Computed values

HSE06 hybrid DFT gives ordered InGa$_{0.5}$Al$_{0.5}$O$_3$ in #187 a calculated energy band gap of 3.20 eV.
DFT (PBE) gives ordered In$_{0.4}$Al$_{0.6}$P$_{0.2}$As$_{0.8}$ in #8 a formation energy from the elements of -0.39 eV per atom.
DFT (PBEsol) gives Li$_4$NbO$_4$ in #87 (at a pressure of 12 GPa) a change in cell volume of -11.13 %.
DFT (PBEsol) gives In$_2$AlAs$_3$ in #119 an elastic stiffness constant C$_{33}$ of 85.46 GPa, an elastic stiffness constant C$_{44}$ of 39.62 GPa, a Poisson's ratio (Hill) of 0.287, a calculated Vickers hardness (empirical relation) of 4.562 GPa, a v$_L$ (polycrystal) of 4.468 km/s and a transverse elastic wave velocity in the polycrystal of 2.443 km/s.
DFT (PBEsol) predicts that CuSn$_4$ in #68 (remark: doubtful: the k-mesh, or the interpolation on it, may be too coarse) has a lattice parameter b of 11.82 Å, a D$_{calc}$ of 7.661 g/cc, an average nearest-neighbour interatomic distance of 2.754 Å, a shortest center-to-vertex distance in the Cu coordination polyhedron of 2.754 Å and a maximum distance from Cu to its first-shell neighbors of 2.769 Å.
r2SCAN meta-GGA gives RuTiS$_4$ in #65 (at a pressure of 5 GPa) a DOS within ~0.2 eV of E$_F$ of 0.556 states/eV per atom.
DFT (PBEsol) gives PbZnTe$_2$ in #160 a calculated energy band gap of 0.39 eV.
SevenNet-0+D3(BJ) (machine-learned potential) gives In$_4$GaAl$_2$P$_7$ in #160 a G$_{VRH}$ of 26.46 GPa, a Young's modulus E in the Hill approximation of 70.70 GPa, an elastic stiffness constant C$_{11}$ of 110.4 GPa, an elastic stiffness constant C$_{12}$ of 54.37 GPa, an elastic stiffness constant C$_{13}$ of 49.56 GPa and an elastic stiffness constant C$_{33}$ of 118.9 GPa.
When SrCuN (Pnma) is measured, the volume is 17.92 Å³/atom (diffraction). vdW-DF2 predicts that SrCuN in #194 has a volume of 16.8 Å3/atom.
r2SCAN meta-GGA gives In$_3$P$_2$As in #44 an electron band mass of 0.05 mₑ.
DFT (PBE) gives ordered MgS$_{0.5}$Se$_{0.5}$ in #115 a G$_{VRH}$ of 17.98 GPa, a Young's modulus E in the Hill approximation of 48.20 GPa, an elastic stiffness constant C$_{11}$ of 80.57 GPa, an elastic stiffness constant C$_{12}$ of 27.20 GPa and an elastic stiffness constant C$_{13}$ of 43.57 GPa.
rigid-ion Morse (force field) predicts that ordered Sn$_{0.5}$Ge$_{0.25}$Si$_{0.25}$O$_2$ in #6 ((001) in-plane biaxial strain of -1.5%) has a strain-induced change in total energy of 5.655 meV per atom and an average in-plane stress (tensile positive) of -5.902 GPa.
Experimentally, TiO2 (P42/mnm) has a volume of 10.41 Å³/atom (diffraction). DFT (PBE) predicts that rutile (titanium dioxide) has a volume of 10.7 Å3/atom.
PET-OMAD-S (machine-learned potential) gives HgLi$_5$ in #187 a volume of 20.3 Å3/atom.
DFT (PBEsol) gives Cd$_2$HgS$_3$ in #44 an a-axis length of 4.135 Å, a lattice parameter b of 12.39 Å, a lattice constant c of 5.835 Å, a D$_{calc}$ of 5.795 g/cc, an average nearest-neighbour interatomic distance of 2.525 Å and a shortest center-to-vertex distance in the Cd coordination polyhedron of 2.522 Å.
r2SCAN meta-GGA gives Ni2AgSn in Fm-3m a bulk modulus K of 151 GPa.
PET-OMat-S (machine-learned potential) predicts that Mg6AuSb in Amm2 has a volume of 22.1 Å3/atom.
Measurements on NaNbO3 (Pbcm) find a volume of 11.89 Å³/atom (diffraction). DFT (PBEsol) gives T2-phase sodium niobate a volume of 11.9 Å3/atom.
Experimentally, unstrained PbTiO3 (P4mm) has a volume of 12.66 Å³/atom (90 K, diffraction). DFT (PBEsol) predicts that tetragonal lead titanate in #99 (-1.6% uniaxial deformation along [110]) has a volume of 12.8 Å3/atom.
PET-OMAD-S (machine-learned potential) gives Al4PAs2Sb in Pm (-2.25% biaxial strain in the (010) plane) (remark: without LO-TO splitting) a highest phonon wavenumber at q = 0 (without LO–TO splitting) of 429 1/cm.
SevenNet-l3i5 (machine-learned potential) predicts that SnSi3C4 in Amm2 (+1.6% uniaxial strain along [100], other dimensions held) (remark: without LO-TO splitting) has a highest phonon wavenumber at q = 0 (without LO–TO splitting) of 794 1/cm.
Experiment gives SrZrO3 (Pnma) a volume of 13.79 Å³/atom (diffraction). WC gives cubic SrZrO3 in Pm-3m a volume of 14.1 Å3/atom.
DFT (PBE) predicts that InPN$_2$ in #156 has a DOS within ~0.2 eV of E$_F$ of 0.218 states/eV per atom and a mean carrier speed at the Fermi energy of 4.810 10⁵ m/s.
rev-vdW-DF2 gives TaW$_3$S$_4$Se$_4$ in #156 (remark: doubtful: it includes the strain energy of another functional's geometry) a formation energy from the elements of -0.80 eV per atom.
r2SCAN meta-GGA gives ordered Hf$_{0.25}$Ti$_{0.75}$O$_2$ in #12 an a-axis length of 9.285 Å, a lattice parameter b of 6.059 Å, a lattice constant c of 4.661 Å, a D$_{calc}$ of 5.701 g/cc, an average nearest-neighbour interatomic distance of 1.966 Å and a conventional unit cell angle β of 90.40 deg.
r2SCAN meta-GGA predicts that Mg$_3$Zn$_4$O$_7$ in #160 (R3m configuration, 43% heteroatomic pairs) (remark: doubtful: it includes the strain energy of another functional's geometry) has a formation energy from the elements of -2.18 eV per atom.
Experiment gives unstrained AgO4I (I41/a) a volume of 14.51 Å³/atom (diffraction). MACE-MPA-0+D3(BJ) (machine-learned potential) gives AgO4I in I-42m (+0.5% biaxial strain in the (001) plane) a volume of 16.3 Å3/atom.
PBE+D3(BJ) gives As$_2$Te$_2$S in #160 (remark: doubtful) a hole effective mass m$_h$* harmonically averaged over directions of 0.051 mₑ.
MACE-MPA-0 (machine-learned potential) predicts that SrTiO$_2$ in #160 has a volume of 16.7 Å3/atom.
r2SCAN+D3(BJ) gives BTaO$_4$ in #141 a formation energy from the elements of -2.96 eV per atom.
r2SCAN meta-GGA predicts that a two-dimensional crystal of silver(II) fluoride has a lattice parameter b of 5.939 Å, an average nearest-neighbour interatomic distance of 2.086 Å and a thickness between the outermost atoms of 1.805 Å.
GFN1-xTB (tight binding) gives GaB$_5$N$_5$P in #156 a volume of 10.1 Å3/atom.